Simulation summary

MS-PBEl gives CuMgSr2 (Cmmm, no. 65) a cell volume per atom of 32.3 Å^3/atom.
HSE06 predicts that Cu2HgSnSe2Te2 (Fmm2) (-0.5% uniaxial strain along [010]) has a cell volume per atom of 27.6 Å^3/atom.
PBEsol gives La3S6Sc (P3m1, no. 156) a cell volume per atom of 23.9 Å^3/atom.
GAM predicts that AlV2 (Cmcm, no. 63) ((010)-plane biaxial strain: +1%) has a cell volume per atom of 14.0 Å^3/atom.
HSE06 gives CsCl-type KH (Pm-3m) (-1.2% biaxial strain in the (001) plane) a cell volume per atom of 19.0 Å^3/atom. In the lab, unstrained KH (Fm-3m) shows a volume of 23.15 Å³/atom (diffraction).
HSE06+D3(BJ) predicts that β-selenium dioxide ((001)-plane biaxial strain: +0.8%) has a cell volume per atom of 14.2 Å^3/atom. When unstrained SeO2 (P42/mbc) is measured, the volume is 14.75 Å³/atom (286 K, diffraction).
rMS-RPBEl predicts that Ir2PtNi (I-4m2) (-0.75% biaxial strain in the (001) plane) has a cell volume per atom of 13.3 Å^3/atom.
r2SCAN predicts that NbRuZn (P63/mmc) has a cell volume per atom of 15.0 Å^3/atom.
MACE-MPA-0 (machine-learned potential) predicts that CGeSi10 (P3m1, no. 156) has a cell volume per atom of 19.1 Å^3/atom.
r2SCAN gives AgBrCl2Pb (Pm, no. 6) a cell volume per atom of 33.6 Å^3/atom.
SevenNet-l3i5 (machine-learned potential) predicts that K2Te (P4/nmm) has a cell volume per atom of 42.3 Å^3/atom. When K2Te (Fm-3m) is measured, the volume is 45.15 Å³/atom (diffraction).
optB88-vdW gives Ag4HfMg (Cmmm, no. 65) a cell volume per atom of 18.2 Å^3/atom.